| crystal | symmetry | system | measured | functional | result |
|---|---|---|---|---|---|
| Fe$_{3}$VO$_{6}$ | No. 33 | transition: Curie | - | r²SCAN+U fit to orders | Weiss constant from a fit to ordered spin states -1098 K |
| NiO | Fm-3m | transition: Néel | Curie-Weiss temperature -1310 K, highest magnon energy 117 meV (roughly, at 78 K, by inelastic neutron scattering, on a crystal with four domains) | r²SCAN+U fit to orders | Weiss constant from a fit to ordered spin states -412 K; magnon bandwidth W from a fit to the energies of magnetic configurations 123 meV; spin-wave velocity v$_{sw}$ from exchange constants fitted to different magnetic orders 42.0 km/s |
| KFeO$_{2}$ (potassium ferrite) | No. 33 | transition: Néel | - | r²SCAN+U fit to orders | Weiss constant from a fit to ordered spin states -1331 K; magnon bandwidth W from a fit to the energies of magnetic configurations 130 meV; spin-wave velocity v$_{sw}$ from exchange constants fitted to different magnetic orders 40.4 km/s |
| FeF$_{2}$ (iron(II) fluoride) | No. 12 | transition: Curie | FeF2 (P42/mnm): highest magnon energy 9.79 meV (by inelastic neutron scattering); FeF2 (phase not stated): Curie-Weiss temperature -117 K (body-centred tetragonal magnetic ion lattice) | r²SCAN+U+rVV10 fit to orders | Weiss constant from a fit to ordered spin states -81 K; magnon bandwidth W from a fit to the energies of magnetic configurations 16 meV; magnon stiffness by total-energy mapping analysis 80 meV Å² |
| BaFe$_{2}$Se$_{4}$ | No. 87 | transition: Néel | - | r²SCAN fit to orders | Weiss constant from a fit to ordered spin states -1728 K; magnon bandwidth W from a fit to the energies of magnetic configurations 474 meV; spin-wave velocity v$_{sw}$ from exchange constants fitted to different magnetic orders 194.5 km/s |
| Rb$_{2}$CrI$_{4}$Br | No. 107 | transition: Curie | - | r²SCAN+U fit to orders | Weiss constant from a fit to ordered spin states 6 K; magnon bandwidth W from a fit to the energies of magnetic configurations 4 meV |
| SrFe$_{2}$S$_{4}$ | No. 97 | transition: Néel | - | r²SCAN fit to orders | Weiss constant from a fit to ordered spin states -2512 K; magnon bandwidth W from a fit to the energies of magnetic configurations 294 meV; spin-wave velocity v$_{sw}$ from exchange constants fitted to different magnetic orders 125.3 km/s |
| tetragonal perovskite potassium chromium trifluoride | - | - | Curie-Weiss temperature 5 K (tetragonally distorted perovskite) | r²SCAN+U fit to orders | Weiss constant from a fit to ordered spin states 133 K; Néel temperature in the mean-field approximation from a fit to the energies of magnetic configurations 156 K |
| K$_{2}$ScCrO$_{4}$ | No. 166 | transition: Curie | - | r²SCAN+U fit to orders | Weiss constant from a fit to ordered spin states 68 K; magnon bandwidth W from a fit to the energies of magnetic configurations 18 meV |
| K$_{4}$MgCr$_{2}$F$_{11}$ | No. 15 | transition: Néel | - | r²SCAN+U fit to orders | Weiss constant from a fit to ordered spin states 123 K |
| Sr2NiO2Cl2 | I4/mmm | transition: Néel | - | r²SCAN+U fit to orders | Weiss constant from a fit to ordered spin states -436 K; magnon bandwidth W from a fit to the energies of magnetic configurations 88 meV; spin-wave velocity v$_{sw}$ from exchange constants fitted to different magnetic orders 37.7 km/s |
| KCoO$_{2}$ | No. 122 | transition: Néel | - | r²SCAN+U fit to orders | Weiss constant from a fit to ordered spin states -1366 K; magnon bandwidth W from a fit to the energies of magnetic configurations 146 meV; spin-wave velocity v$_{sw}$ from exchange constants fitted to different magnetic orders 47.5 km/s |
| Cd$_{2}$Cr$_{3}$RhSe$_{8}$ | No. 15 | transition: Curie | - | r²SCAN fit to orders | Weiss constant from a fit to ordered spin states 176 K |
| MnO$_{2}$ (manganese dioxide) | No. 58 | transition: Néel | MnO2 (phase not stated): Curie-Weiss temperature -480 K | r²SCAN+U fit to orders | Weiss constant from a fit to ordered spin states 27 K; magnon bandwidth W from a fit to the energies of magnetic configurations 40 meV; spin-wave velocity v$_{sw}$ from exchange constants fitted to different magnetic orders 4.0 km/s |
| LiMn2CuP2 | P-4m2 | transition: Néel | - | r²SCAN fit to orders | Weiss constant from a fit to ordered spin states -2319 K; magnon bandwidth W from a fit to the energies of magnetic configurations 185 meV; spin-wave velocity v$_{sw}$ from exchange constants fitted to different magnetic orders 62.0 km/s |
| Cs$_{2}$Co$_{3}$Cl$_{8}$ | No. 65 | - | - | r²SCAN+U+rVV10 fit to orders | Weiss constant from a fit to ordered spin states -260 K |
| gamma-trititanium pentoxide | - | transition: Curie | - | r²SCAN+U fit to orders | Weiss constant from a fit to ordered spin states 55 K |
| CoRh$_{2}$Se$_{4}$ | No. 227 | transition: Néel | - | r²SCAN fit to orders | Weiss constant from a fit to ordered spin states -576 K; magnon bandwidth W from a fit to the energies of magnetic configurations 77 meV; spin-wave velocity v$_{sw}$ from exchange constants fitted to different magnetic orders 41.5 km/s |
| CsCoO2 | I-42d | transition: Néel | - | r²SCAN+U fit to orders | Weiss constant from a fit to ordered spin states -1249 K; magnon bandwidth W from a fit to the energies of magnetic configurations 150 meV; spin-wave velocity v$_{sw}$ from exchange constants fitted to different magnetic orders 51.8 km/s |
| MnFe(BO$_{3}$)(CO$_{3}$) | No. 13 | transition: Néel | - | r²SCAN+U fit to orders | Weiss constant from a fit to ordered spin states -351 K; magnon bandwidth W from a fit to the energies of magnetic configurations 39 meV; spin-wave velocity v$_{sw}$ from exchange constants fitted to different magnetic orders 11.6 km/s |
| Ca$_{2}$Mn$_{2}$SnGe | No. 99 | transition: Néel | - | r²SCAN+rVV10 fit to orders | Weiss constant from a fit to ordered spin states -1138 K; magnon bandwidth W from a fit to the energies of magnetic configurations 127 meV |
| corundum-type chromia | - | transition: Néel | Curie-Weiss temperature -485 K (Al2O3 type) | r²SCAN fit to orders | Weiss constant from a fit to ordered spin states -322 K; magnon bandwidth W from a fit to the energies of magnetic configurations 76 meV; spin-wave velocity v$_{sw}$ from exchange constants fitted to different magnetic orders 16.9 km/s |
| RbVBr3 | P63/mmc | transition: Néel | - | r²SCAN+rVV10 fit to orders | Weiss constant from a fit to ordered spin states -599 K |
| TcI2Cl2 | P2/c | transition: Néel | - | r²SCAN+rVV10 fit to orders | Weiss constant from a fit to ordered spin states -208 K |
| BaFe$_{2}$O$_{4}$ (barium monoferrite) | No. 40 | transition: Néel | - | r²SCAN+U fit to orders | Weiss constant from a fit to ordered spin states -1331 K; magnon bandwidth W from a fit to the energies of magnetic configurations 135 meV; spin-wave velocity v$_{sw}$ from exchange constants fitted to different magnetic orders 41.7 km/s |
| Ni$_{3}$Si$_{2}$O$_{5}$(OH)$_{4}$ (nickel silicate hydroxide) | No. 157 | transition: Curie | - | r²SCAN+rVV10 fit to orders | Weiss constant from a fit to ordered spin states 51 K; magnon bandwidth W from a fit to the energies of magnetic configurations 22 meV |
| cubic perovskite thallium manganese chloride | - | transition: Néel | Curie-Weiss temperature -231 K (powder, fit above 160 K) | r²SCAN+U fit to orders | Weiss constant from a fit to ordered spin states -188 K; magnon bandwidth W from a fit to the energies of magnetic configurations 16 meV; spin-wave velocity v$_{sw}$ from exchange constants fitted to different magnetic orders 6.9 km/s |
| Sr2MnAlO5 | Ima2 | transition: Néel | - | r²SCAN+U fit to orders | Weiss constant from a fit to ordered spin states -94 K; magnon bandwidth W from a fit to the energies of magnetic configurations 12 meV; spin-wave velocity v$_{sw}$ from exchange constants fitted to different magnetic orders 5.1 km/s |
| RaBaFe$_{4}$O$_{8}$ | No. 149 | transition: Néel | - | r²SCAN+U fit to orders | Weiss constant from a fit to ordered spin states -1441 K; magnon bandwidth W from a fit to the energies of magnetic configurations 142 meV; spin-wave velocity v$_{sw}$ from exchange constants fitted to different magnetic orders 45.9 km/s |
| Li2MnOSe | I4/mmm | transition: Néel | - | r²SCAN fit to orders | Weiss constant from a fit to ordered spin states -585 K; magnon bandwidth W from a fit to the energies of magnetic configurations 37 meV; spin-wave velocity v$_{sw}$ from exchange constants fitted to different magnetic orders 14.3 km/s |
| Co$_{3}$V$_{2}$O$_{8}$ (cobalt orthovanadate) | No. 166 | transition: Curie | Co3V2O8 (kagomé staircase, Cmce): Curie-Weiss temperature 14 K | r²SCAN+U fit to orders | Weiss constant from a fit to ordered spin states 27 K; magnon bandwidth W from a fit to the energies of magnetic configurations 9 meV; magnon stiffness by total-energy mapping analysis 4 meV Å² |
| RbVI$_{3}$ | No. 194 | transition: Néel | - | r²SCAN+rVV10 fit to orders | Weiss constant from a fit to ordered spin states -389 K |